Simulation summary

trigonal SnCuNi2 (space group P3m1), (0001) in-plane biaxial strain of -4.5%; LDA; electronic DOS in a window of about ±0.4 eV centered on the Fermi energy: 0.562 states/eV per atom
TaRuO4 (space group P21/c), +3.6% uniaxial strain along [001], other dimensions held; PBEsol (remark: doubtful); electronic DOS in a window of about ±0.4 eV centered on the Fermi energy: 0.519 states/eV per atom; near-EF spin polarization: -44.16 %; strain energy: 15.96 meV atom⁻¹
monoclinic Pd2TeSe3 (space group Pc), (001) in-plane biaxial strain of -1.5%; optB88-vdW; electronic DOS in a window of about ±0.4 eV centered on the Fermi energy: 0.566 states/eV per atom
hexagonal MoTiN2 (space group P-6m2), P-6m2 ordering, 6% unlike pairs; PBE; electronic DOS in a window of about ±0.4 eV centered on the Fermi energy: 0.473 states/eV per atom; relative energy vs. the P-6m2 ordering with 12% heteroatomic pairs: 6.777 meV atom⁻¹
orthorhombic Zr2Ag (space group Cmmm); PBEsol; electronic DOS in a window of about ±0.4 eV centered on the Fermi energy: 1.378 states/eV per atom
tetragonal Nb2CdSe6 (space group P4_2/mnm), using the ZnNb2Se6 cell parameters; PBEsol; electronic DOS in a window of about ±0.4 eV centered on the Fermi energy: 0.463 states/eV per atom
trigonal W3NbS2Se6 (space group P3m1), +3.6% biaxial strain in (0001), no Poisson relaxation; GFN1-xTB (tight binding); electronic DOS in a window of about ±0.4 eV centered on the Fermi energy: 0.321 states/eV per atom; strain energy: 26.12 meV atom⁻¹; average in-plane normal stress (+ tensile, − compressive): 6.033 GPa
Hf5N5O2 (space group C2/m), +1.6% biaxial strain in the (001) plane; PBE; electronic DOS in a window of about ±0.4 eV centered on the Fermi energy: 0.117 states/eV per atom; strain energy: 9.489 meV atom⁻¹; average in-plane normal stress (+ tensile, − compressive): 8.107 GPa
trigonal TaSiC2 (space group P3m1), (0001) in-plane biaxial strain of +1%; PBE; electronic DOS in a window of about ±0.4 eV centered on the Fermi energy: 0.287 states/eV per atom
TaNb3O8 (space group C2/m), at 15 GPa; PBE; electronic DOS in a window of about ±0.4 eV centered on the Fermi energy: 0.404 states/eV per atom
Ti3C2Ge (space group P63/mmc); LDA; electronic DOS in a window of about ±0.4 eV centered on the Fermi energy: 0.322 states/eV per atom
MoReS3Se (space group P-6m2), +3% biaxial strain in the (0001) plane; PBE; electronic DOS in a window of about ±0.4 eV centered on the Fermi energy: 0.504 states/eV per atom
tetragonal Ni3Pt2Co4Fe5 (space group P4mm), uniaxially strained by +1.5% along [001]; PBE; electronic DOS in a window of about ±0.4 eV centered on the Fermi energy: 1.004 states/eV per atom; near-EF spin polarization: -58.39 %; maximum spin magnetic moment on a single atom: 2.825 μB; strain energy: 0.779 meV atom⁻¹; σ_uniaxial (tensile > 0): 1.210 GPa
tetragonal LaCa3Ge8 (space group P-4m2), +1% biaxial strain in (100), no Poisson relaxation; PW91; electronic DOS in a window of about ±0.4 eV centered on the Fermi energy: 0.321 states/eV per atom
Nb3VSe4Te4 (space group P3m1); PBE (remark: doubtful); electronic DOS in a window of about ±0.4 eV centered on the Fermi energy: 0.698 states/eV per atom; near-EF spin polarization: -3.43 %
rhombohedral VTiSi (space group R3m), under 12 GPa; PBEsol; electronic DOS in a window of about ±0.4 eV centered on the Fermi energy: 0.884 states/eV per atom
trigonal HfSiC2 (space group P3m1), using the GeSiC2 cell parameters; r2SCAN; electronic DOS in a window of about ±0.4 eV centered on the Fermi energy: 0.341 states/eV per atom
rhombohedral Al5Cu (space group R-3c); LDA (remark: doubtful); electronic DOS in a window of about ±0.4 eV centered on the Fermi energy: 0.437 states/eV per atom
Mo6PbS8 (space group R-3); r2SCAN (remark: doubtful); electronic DOS in a window of about ±0.4 eV centered on the Fermi energy: 0.462 states/eV per atom
monoclinic Al8C3Si3 (space group Cm), +2% biaxial strain in (001), no Poisson relaxation; RPBE; electronic DOS in a window of about ±0.4 eV centered on the Fermi energy: 0.190 states/eV per atom
orthorhombic TiWC (space group Pna2_1), (001) in-plane biaxial strain of -0.75%; PBE; electronic DOS in a window of about ±0.4 eV centered on the Fermi energy: 0.446 states/eV per atom; strain energy: 2.192 meV atom⁻¹; average in-plane normal stress (+ tensile, − compressive): -3.686 GPa
monoclinic Si5C7 (space group Cm), (010) in-plane biaxial strain of -1%; PBEsol; electronic DOS in a window of about ±0.4 eV centered on the Fermi energy: 0.092 states/eV per atom; strain energy: 2.895 meV atom⁻¹; average in-plane normal stress (+ tensile, − compressive): -4.623 GPa
hexagonal ReMoW2S8 (space group P-6m2), under 0.5 GPa; GFN1-xTB (tight binding) (remark: doubtful: it relaxed to a cell whose proportions differ from the given one's by over 8%); electronic DOS in a window of about ±0.4 eV centered on the Fermi energy: 0.235 states/eV per atom
CuO (space group Fm-3m); PBE; electronic DOS in a window of about ±0.4 eV centered on the Fermi energy: 0.765 states/eV per atom; shear modulus (VRH average): 34.95 GPa; Hill-averaged Young's modulus: 98.42 GPa; Poisson's ratio (Voigt–Reuss–Hill average): 0.408; longitudinal wave speed cL in a polycrystal: 5.710 km s⁻¹; polycrystalline shear wave velocity: 2.251 km s⁻¹; vs experiment: CuO (C2/c): shear modulus = 47 GPa (polycrystal, measured elastic data extrapolated to full density), Young's modulus = 125 GPa (polycrystal, measured elastic data extrapolated to full density), Poisson's ratio = 0.31 (polycrystal, measured elastic data extrapolated to full density)